[PBEsol] fluorite-type PtGa₂, +2% (110) biaxial strain, out-of-plane dimension fixed: electron-phonon coupling constant λ = 0.722, electron mean free path (EMFP) at 300 K = 6.792 nm
[PBEsol] O3-NaRhO₂, +3% (11-20) biaxial strain, out-of-plane dimension fixed: energy relative to the unstrained structure = 16.05 meV per atom, mean biaxial stress (tension positive) = 7.737 GPa
[PET-OMAD-S (machine-learned potential)] InN, +1.5% (0001) biaxial strain: energy relative to the unstrained structure = 5.101 meV per atom, mean biaxial stress (tension positive) = 3.502 GPa
[PBE0] MgZn₂O₃ (P3m1, trigonal), +1.5% axial strain along [0001] at fixed cross-section: calculated direct gap Eg,dir = 3.634 eV [lab value: MgZn2O3 (alloy, P63mc): band gap = 3.99 eV (film, optical transmission)]
[PET-MAD-S 1.6 (machine-learned potential)] tetragonal HfH₂, -0.8% (001) biaxial strain (remark: doubtful: it relaxed to a cell whose proportions differ from the given one's by over 8%): volume = 8.7 Å³ per atom [lab value: unstrained HfH2 (I4/mmm): volume = 8.77 Å³/atom (diffraction)]
[PBEsol] BeZnS₂ (P3m1, trigonal): C13 = 45.80 GPa, C33 = 190.8 GPa, C44 = 37.86 GPa, Voigt-Reuss-Hill Poisson ratio ν_VRH = 0.278, longitudinal sound velocity vl (polycrystalline) = 6.475 km/s, polycrystalline transverse sound velocity = 3.589 km/s
[LDA] TiCuAl (I4mm, tetragonal): DOS near EF (about ±0.2 eV) = 0.744 states/eV per atom, Fermi velocity averaged over the Fermi surface = 2.959 10⁵ m/s, GH = 70.57 GPa, Young's modulus E in the Hill approximation = 182.0 GPa, Voigt-Reuss-Hill Poisson ratio ν_VRH = 0.289, longitudinal sound velocity vl (polycrystalline) = 6.514 km/s
[PBEsol] bcc K, at p = 6 GPa: bulk elastic modulus = 21 GPa [lab value: K (Im-3m) at ambient pressure: bulk modulus = 3.2 GPa (experimental value quoted from Kittel's table)]